HSE06 predicts that CsYHgSe3 (space group Cmcm) (+0.75% uniaxial strain along [010]) has a calculated VBM–CBM gap of 2.36 eV. In the lab, unstrained CsYHgSe3 (orthorhombic, Cmcm) shows an optical gap of 2.54 eV (single crystal, (001) face). DD-RSH-CAM gives monoclinic C$_4$HN$_5$ (space group P2$_1$/c, no. 14) (+1.5% strain along [100], no Poisson relaxation) a calculated VBM–CBM gap of 7.13 eV. rVV10 gives trigonal Pb$_4$Hg$_2$Se$_5$Te (space group P-3m1, no. 164) a calculated VBM–CBM gap of 0.00 eV. r2SCAN gives rhombohedral PbCrF$_6$ (space group R-3m, no. 166) a calculated VBM–CBM gap of 0.00 eV. r2SCAN gives D023 MnPd3 (space group I4/mmm) (-4.5% biaxial strain in the (001) plane) a calculated VBM–CBM gap of 0.00 eV. GW (G0W0@PBEsol) gives hexagonal KSnAs (space group P6$_3$mc, no. 186) (-2% equibiaxial strain in (10-10)) a calculated VBM–CBM gap of 0.52 eV. Experiment gives unstrained KSnAs (P63mc) an optical gap of 0.65 eV (from a Tauc plot for an indirect gap, at an unstated temperature, by diffuse reflectance). WC gives rhombohedral MoBiF$_6$ (space group R-3, no. 148) a calculated VBM–CBM gap of 1.47 eV. r2SCAN-L predicts that cubic Cu$_3$Li (space group Pm-3m, no. 221) has a calculated VBM–CBM gap of 0.00 eV. LDA predicts that monoclinic CsLiCdSe$_2$ (space group C2, no. 5) has a calculated VBM–CBM gap of 1.45 eV. HSE06 gives orthorhombic Bi$_2$PbO$_5$ (space group Cmc2$_1$, no. 36) a calculated VBM–CBM gap of 1.93 eV. TASK predicts that tetragonal Na$_2$MgH$_4$ (space group I4/mmm, no. 139) has a calculated VBM–CBM gap of 5.88 eV. HSE06 gives SrIn (space group R-3m) (started as R-3m) a calculated VBM–CBM gap of 0.00 eV. HSE06+D3(BJ) gives monoclinic Zr$_3$TiS$_2$Se$_6$ (space group C2/m, no. 12) a calculated VBM–CBM gap of 0.76 eV. r2SCAN predicts that triclinic Na$_2$Ba$_2$UO$_2$S$_4$ (space group P-1, no. 2) (+1.2% strain applied along the [001] axis) has a calculated VBM–CBM gap of 1.41 eV. DD-RSH-CAM gives oxide argyrodite Li$_6$PO$_5$Br a calculated VBM–CBM gap of 9.01 eV. PBEsol+U predicts that CdPbCu4O6 (space group #25) has a calculated VBM–CBM gap of 0.00 eV. HSE06 predicts that orthorhombic La$_4$SbTe$_3$ (space group Cmmm, no. 65) (using the La$_4$AsTe$_3$ cell parameters) has a calculated VBM–CBM gap of 0.00 eV. r2SCAN gives AlScPt2Ga2 (space group P-3m1) a calculated VBM–CBM gap of 0.00 eV. PBEsol gives VW4Ge3 (space group I4/mcm) a calculated VBM–CBM gap of 0.00 eV. HSE06 predicts that orthorhombic PbRuO$_3$ (space group Pnma, no. 62) (at 2 GPa) has a calculated VBM–CBM gap of 0.00 eV. r2SCAN predicts that rhombohedral Ti$_4$Ir$_3$ (space group R-3, no. 148) has a calculated VBM–CBM gap of 0.00 eV. HSE06 predicts that trigonal MgCd$_3$Zn$_2$S$_6$ (space group P3m1, no. 156) (-1% equibiaxial strain in (11-20)) has a calculated VBM–CBM gap of 2.52 eV. r2SCAN+D3(BJ) predicts that tetragonal ZrNbTi$_2$V$_2$Ru$_2$ (space group P-4m2, no. 115) has a calculated VBM–CBM gap of 0.00 eV. HSE06 predicts that Bi2TeO6 (space group Aea2) (-1.5% biaxial strain in the (001) plane) has a calculated VBM–CBM gap of 2.84 eV.